Simulation summary

Calculations on PtMn (#123) with AM05 yield a V/N of 13.9 Å^3/atom. Experiment gives PtMn (P4/mmm) a volume of 14.66 Å³/atom (diffraction). Calculations on GaGd4SbS9 (#41) with revPBE yield a V/N of 23.5 Å^3/atom. When it is measured, the volume is 22.16 Å³/atom (293 K, diffraction). With revPBE, we obtain for Heusler GaMnRu2 (#225) a V/N of 13.6 Å^3/atom. Calculations on Cu2La (#191) with PBE+D3 yield a unit-cell parameter a of 4.296 angstrom and a cell parameter along the c axis of 3.727 angstrom. In experiments on it, a = 4.346, c = 3.807 Å (AlB2 type, X-ray powder diffraction). With HSEsol, we obtain for siderite (FeCO3) (remark: of the electrons alone, at long wavelengths) a real part of the refractive index of 1.81 and a birefringence Δn of 0.225. Experiment gives FeCO3 (R-3c) a refractive index of 1.79 (siderite, at 589 nm, mean of principal indices) and a size of the birefringence of 0.242 (siderite, at 589 nm). With PBE+U, we obtain for V6O13 (C2/m) a formation energy per atom of -2.41 eV/atom. Experimentally, it has a formation enthalpy of -2.4302 eV/atom. With r2SCAN+rVV10, we obtain for Lu5Si3 (#193) an energy of cohesion of 5.46 eV/atom. Calculations on Ga5Ba4LiSe12 (#114) (structure relaxed with r2SCAN+rVV10) with HSE06 with spin-orbit coupling yield a theoretical energy gap of 2.80 eV. With rev-vdW-DF2, we obtain for wurtzite CdSe a formation energy per atom of -0.57 eV/atom. In the lab, it shows a formation enthalpy of -136 kJ/mol. With r2SCAN+D3, we obtain for α-Na2B4O7 (P-1) a V/N of 11.0 Å^3/atom. As measured, it has a volume of 11.34 Å³/atom (298 K, diffraction). With r2SCAN+D3, we obtain for NiPr (#63) a formation energy per atom of -0.22 eV/atom. As measured, it has a formation enthalpy of -56.2 kJ/mol (298 K, high temperature calorimetry). With BEEF-vdW, we obtain for fluorapatite (Ca5P3O12F) a V/N of 13.0 Å^3/atom. As measured, it has a volume of 12.50 Å³/atom (diffraction). Calculations on AuRbCl4 (#15) (structure relaxed with r2SCAN+rVV10) with mTASK yield a theoretical minimum direct band gap of 2.63 eV. Calculations on MgCu2-type Al2Ca with BLYP yield an elastic constant C33 of 93.1 GPa, an elastic constant C44 of 31.6 GPa and an elastic constant C66 of 31.6 GPa. Calculations on orthorhombic perovskite InLaO3 with r2SCAN0 yield a unit-cell parameter a of 5.912 angstrom, a cell parameter along the b axis of 8.198 angstrom and a cell parameter along the c axis of 5.703 angstrom. Experiment gives it a = 5.932, b = 8.214, c = 5.718 Å (powder XRD, on the paper's own axes). Calculations on Mn2BaP2 (#139) with HSE06+D3 yield a m_spin(Mn) of 4.02 μ_B. Experimentally, it has an ordered moment of 4.2 μB (ThCr2Si2-type tetragonal, powder, for Mn, neutron diffraction).